First-principles data

lanthanum zirconium sulfide (La2ZrS5) (Pbam) was studied in r2SCAN, where its net magnetic moment μ equals 0.00 Bohr magnetons per atom.

Na2ZrGe2O7 (C2/c) was studied in PBEsol, where its net magnetic moment μ equals 0.00 Bohr magnetons per atom.

Within r2SCAN, WRe2Ni2Os (P21/m) is found to have a net magnetic moment μ of 0.00 Bohr magnetons per atom.

lithium metaphosphate (Pbcn) was studied in G0W0 from r2SCAN, where its calculated E_g,dir − E_g (G0W0, no excitonic effects) equals 0.00 eV.

AgCrP2Se6 (C2) was studied in PBE, where its average volume per atom equals 27.1 Å3/atom.

Within r2SCAN+rVV10, ScPuS3 (Pnma) is found to have an average volume per atom of 21.6 Å3/atom.

AgGd3O6 (P-1) was studied in r2SCAN+rVV10, where its largest local moment equals 6.85 μ_B, its μ_0M equals 0.00 T and its lowest energy among non-FM spin configurations, referenced to FM equals -4 meV per magnetic atom.

Within r2SCAN+U, KNaNiF5 (Pmmm) is found to have a mass density of 3.03 g/cm3 and an energy relative to competing phases of 62 meV per atom.

Sn2Sb2Te5 (P-3m1) was studied in r2SCAN+rVV10, where its average volume per atom equals 32.3 Å3/atom.

Within r2SCAN, actinium platinum germanide (Ac3Pt4Ge4) (Immm) is found to have an average volume per atom of 22.7 Å3/atom.

Within r2SCAN, titanium beryllium silicide (TiBe2Si) (R-3m) is found to have a ΔH_f of -0.28 eV atom⁻¹.

Within r2SCAN, scandium copper zinc phosphide (ScCuZnP2) (P-3m1) is found to have a G of 57 GPa and an elastic modulus (E) of 144 GPa.

Ba2Ni5O10Br2 (P-1) was studied in r2SCAN+rVV10, where its mass density equals 4.59 g/cm3, its energy relative to competing phases equals 41 meV per atom and its E_coh equals 4.67 eV atom⁻¹.

MgIn2Se4 (I-42m) was studied in r2SCAN+rVV10 (remark: without LO-TO splitting), where its highest-frequency Γ mode without LO–TO splitting equals 289 cm-1.

magnesium nitride (R-3c) was studied in PBE, where its calculated minimum direct energy gap equals 1.15 eV. Measurements on Mg3N2 (Ia-3) find a band gap of 2.8 eV.

Within r2SCAN0, Ba3Sc2O5Cl2 (I4/mmm) is found to have a ΔH_f of -3.43 eV atom⁻¹.

Within r2SCAN, intermetallic CaPt2Cu3 (P6/mmm) is found to have an average volume per atom of 16.0 Å3/atom.

strontium chromium rhenium oxide (I4/m) was studied in r2SCAN+U, where its largest local moment equals 2.26 μ_B, its μ_0M equals 0.10 T and its abs(P(E_F)) equals 100 %. In experiments on it, the saturation moment per atom is 0.086 μB (double perovskite, 4.2 K, at 5 T, 76.7% B-site order).

calcium palladium hydride (CaPdH2) (P4/mmm) was studied in r2SCAN, where its ΔH_f equals -0.61 eV atom⁻¹.

potassium iron gold telluride (KFe2AuTe4) (P2) was studied in r2SCAN+rVV10, where its net magnetic moment μ equals 0.00 Bohr magnetons per atom.

SrCl2·2H2O (C2/c) was studied in r2SCAN+D3, where its ΔH_f equals -1.72 eV atom⁻¹. Experiment gives SrCl2·2H2O (C2/c) a formation enthalpy of -1438 kJ/mol for SrCl2(H2O)2 (298 K).

NiTiO2F2 (I41md) was studied in r2SCAN+U, where its energy relative to competing phases equals 5 meV per atom.

Within r2SCAN+rVV10, alpha-beryllium iodide is found to have an average volume per atom of 34.0 Å3/atom. In experiments on BeI2 (Ibam), the volume is 34.29 Å³/atom (diffraction).

lithium iron sulfide (Li2Fe5S8) (P1) was studied in r2SCAN, where its average volume per atom equals 20.4 Å3/atom.

lithium nickel rhodium oxide (Li2Ni3RhO8) (C2/m) was studied in r2SCAN+U, where its mass density equals 5.11 g/cm3 and its DOS at the Fermi level equals 0.316 per eV per atom.

scandium magnesium germanide (Sc2MgGe2) (P4/mbm) was studied in r2SCAN, where its G equals 67 GPa and its elastic modulus (E) equals 160 GPa.

Within PBE, ordered Cs0.75Li0.25Pb (P-4m2) is found to have an average volume per atom of 48.5 Å3/atom.

Within r2SCAN, Fe3NbN4 (Pm-3m) is found to have a largest local moment of 3.48 μ_B, a μ_0M of 0.00 T, an abs(P(E_F)) of 0.0 % and a lowest energy among non-FM spin configurations, referenced to FM of -174 meV per magnetic atom.

Ca2CuO3 (Immm) (double counting: following, kelvin: 600) was studied in PBEsol+DMFT at 600 K, where its magnetic-ion contribution to the states at the poorer edge of the DMFT gap (0 if there is no gap or a wide band sets it) equals 47 %.

Within r2SCAN+rVV10, AgTeBr (P4_1) is found to have a ΔH_f of -0.25 eV atom⁻¹.

lithium manganese(III) oxide (I4_1/a) was studied in a study of an altermagnet's splitting in HSE06 (with r2SCAN+U's k-mesh correction), where its average altermagnetic spin splitting (HSE06) equals 0.178 eV.

LaI3 (R-3) was studied in r2SCAN+rVV10, where its net magnetic moment μ equals 0.00 Bohr magnetons per atom.